DFT-HSE06 gives Tl4HgTe2Se in Iba2, orthorhombic a calculated minimum direct band gap of 0.54 eV.
Experimentally, NaMnCrF6 (P321) has a volume of 12.98 Å³/atom (diffraction). DFT-PBE predicts that NaMnCrF6 in R3 has a volume of 13.8 Å^3/atom.
DFT-PBE gives TaCoB2 in Pnma, orthorhombic a volume of 9.6 Å^3/atom.
GW (G₀W₀@r²SCAN) gives Y2CdS4 thiospinel a calculated VBM–CBM gap of 2.70 eV.
DFT-r2SCAN gives interstitial Ni in MoOs2Ir in Cmcm, orthorhombic an interstitial nickel binding energy of -4.70 eV, a relaxation volume Ω_rel of an interstitial nickel atom of 22.0 Å3 and a change in total magnetization of the cell upon insertion of one Ni atom of 0.00 μ_B.
DFT-r2SCAN predicts that NiMoN2 in P63/mmc, hexagonal has a ρ of 8.05 g cm⁻³, a cohesive energy of the solid of 5.29 eV per atom and a DOS(EF) of 0.122 per eV per atom.
DFT-r2SCAN predicts that MnVSe2 in P4/mmm, tetragonal has a formation energy of -0.92 eV per atom.
DFT-r2SCAN gives AuP in I4/mmm, tetragonal a ρ of 7.29 g cm⁻³, a ΔE vs. competing phases of 53 meV/atom and a cohesive energy of the solid of 3.51 eV per atom.
r²SCAN+rVV10 gives KNaMn2O4 in C2/m a maximum magnetic moment on an individual atom of 3.22 μ_B, a Js of 0.00 T and an energy change from FM to the most stable non-FM ordering of -71 meV per magnetic atom.
rev-vdW-DF2 gives AgAuBr4 in C2/c a ρ of 6.34 g cm⁻³ and a ΔE vs. competing phases of 40 meV/atom.
DFT-HSE06 gives Rb2Pt in P63/mmc, hexagonal a calculated VBM–CBM gap of 2.10 eV.
r²SCAN+rVV10 predicts that Cs2CoO2 in I4/mmm, tetragonal has a formation energy of -1.34 eV per atom.
DFT-PBE gives Zr3Ga2 in P4/mbm, tetragonal a shear modulus of elasticity of 66 GPa and a Young modulus of 166 GPa.
DFT-r2SCAN gives Co3Ni in P4/mmm, tetragonal a ρ of 9.01 g cm⁻³, a ΔE vs. competing phases of 67 meV/atom, a cohesive energy of the solid of 4.66 eV per atom and a DOS(EF) of 0.90 per eV per atom.
DFT-r2SCAN gives Ac4Ni3O9 in I4mm, tetragonal a formation energy of -2.68 eV per atom.
r²SCAN+U gives CsCuNiF6 in Imma a total magnetic moment per atom of 0.00 μB/atom.
r²SCAN+rVV10 predicts that cubic CsGeBr3 has a volume of 33.1 Å^3/atom.
DFT-r2SCAN gives Lu2CuFeO5 in Pmn21, orthorhombic a total magnetic moment per atom of 0.00 μB/atom.
DFT-r2SCAN predicts that Gd2Sc2OsCl4 in C2/c, monoclinic has a total magnetic moment per atom of 0.00 μB/atom.
DFT-r2SCAN gives Hf3InB in Pm-3m, cubic a total magnetic moment per atom of 0.00 μB/atom.
DFT-PBE gives K4MgAs2 in P-4m2, tetragonal a volume of 31.2 Å^3/atom.
DFT-PBE predicts that TmYb2NbO6 in P21/c, monoclinic (remark: 4f levels left out) has a calculated minimum direct band gap of 0.34 eV.
In experiments on KCl (Fm-3m), the cohesive energy is 3.24 eV per atom. In experiments on KCl (sylvite, Fm-3m), the density is 2 g/cm³. DFT-PBE gives KCl in F-43m a ρ of 1.40 g cm⁻³, a ΔE vs. competing phases of 95 meV/atom and a cohesive energy of the solid of 3.05 eV per atom.
In the lab, RbAuBr3 (C2/m) shows a volume of 33.93 Å³/atom (diffraction). DFT-r2SCAN predicts that RbAuBr3 in C2/m, monoclinic has a volume of 34.0 Å^3/atom.